Calculated properties

TaTiMn in Imma; PBEsol (remark: doubtful: it relaxed to a cell whose proportions differ from the given one's by over 8%); electronic density of states near the Fermi level (within about 0.2 eV): 0.724 states/eV per atom; arithmetic mean of the Voigt and Reuss shear moduli: 82.58 GPa; E_VRH: 218.8 GPa; ν_VRH: 0.325; vL (polycrystal): 5.425 km/s; transverse elastic wave velocity in the polycrystal: 2.765 km/s
NiAs-type ScTe in P6₃/mmc, -1.5% axial strain in the [112̄0] direction; r²SCAN+SOC; electronic density of states near the Fermi level (within about 0.2 eV): 0.765 states/eV per atom; mean Fermi velocity ⟨vF⟩: 3.082 10⁵ m/s; total energy per atom referenced to zero strain: 1.023 meV per atom; longitudinal stress in uniaxial tension (+) or compression (−): -1.028 GPa
AgLaSn in P6₃/mmc; HSE06; electronic density of states near the Fermi level (within about 0.2 eV): 0.195 states/eV per atom
Cd₄LaY in F4̄3m, same cell size and shape as Mg₄LaY; HSE06; electronic density of states near the Fermi level (within about 0.2 eV): 0.651 states/eV per atom
TaVGe in P-62m; HSE06; electronic density of states near the Fermi level (within about 0.2 eV): 0.142 states/eV per atom; spin polarization near EF: -14.28 %; max. atomic spin moment ms: 1.674 μ_B
Zn₃Al in I4/mmm; WC; electronic density of states near the Fermi level (within about 0.2 eV): 0.307 states/eV per atom; mean Fermi velocity ⟨vF⟩: 14.18 10⁵ m/s
Y₂IrSi in Amm2, -2% axial strain in the [001] direction; AM05; electronic density of states near the Fermi level (within about 0.2 eV): 0.715 states/eV per atom; mean Fermi velocity ⟨vF⟩: 3.163 10⁵ m/s
LaMn2SbAs in Cmcm; HISS; electronic density of states near the Fermi level (within about 0.2 eV): 0.239 states/eV per atom; spin polarization near EF: -59.75 %; max. atomic spin moment ms: 4.506 μ_B
SrLaAg₂Ge₂ in P3̄m1; LDA; electronic density of states near the Fermi level (within about 0.2 eV): 0.685 states/eV per atom
NiAs-type NbS, under biaxial strain of +3% in the (101̄0) plane, other dimensions fixed; HSE06; electronic density of states near the Fermi level (within about 0.2 eV): 0.585 states/eV per atom; mean Fermi velocity ⟨vF⟩: 6.401 10⁵ m/s; total energy per atom referenced to zero strain: 38.03 meV per atom; half-trace of the in-plane stress tensor (compression negative): 12.50 GPa
BaSn₃Pd in I4mm; r2SCAN; electronic density of states near the Fermi level (within about 0.2 eV): 0.330 states/eV per atom; ħω_p (directional average): 4.617 eV; free-carrier plasma energy in the ab plane: 4.972 eV; ħω_p,c: 3.809 eV; orientation-averaged ρλ product: 19.41 10⁻¹⁶ Ω m²; resistivity–mean free path product in the basal plane: 17.22 10⁻¹⁶ Ω m²
TiNbRu3Ga in Amm2; r2SCAN; electronic density of states near the Fermi level (within about 0.2 eV): 0.168 states/eV per atom
LiIrBi₂O₆ in R3, under biaxial strain of -3.6% in the (112̄0) plane, other dimensions fixed; PBEsol; electronic density of states near the Fermi level (within about 0.2 eV): 0.499 states/eV per atom; total energy per atom referenced to zero strain: 18.14 meV per atom; half-trace of the in-plane stress tensor (compression negative): -7.030 GPa
hcp Co in P63/mmc; r2SCAN; electronic density of states near the Fermi level (within about 0.2 eV): 0.774 states/eV per atom; spin polarization near EF: -67.99 %; max. atomic spin moment ms: 1.818 μ_B [measured: ordered moment 1.71 μB (powder, for Co)]
TiMo₆Ga in Amm2; r2SCAN (remark: doubtful: the average over energy may be far from the value at the Fermi level itself, and can even change the other way); electronic density of states near the Fermi level (within about 0.2 eV): 0.790 states/eV per atom
MgScAuPt in P4mm; r2SCAN; electronic density of states near the Fermi level (within about 0.2 eV): 0.423 states/eV per atom; mean Fermi velocity ⟨vF⟩: 7.293 10⁵ m/s; ħω_p (directional average): 6.616 eV; free-carrier plasma energy in the ab plane: 6.428 eV; ħω_p,c: 6.976 eV; orientation-averaged ρλ product: 9.632 10⁻¹⁶ Ω m²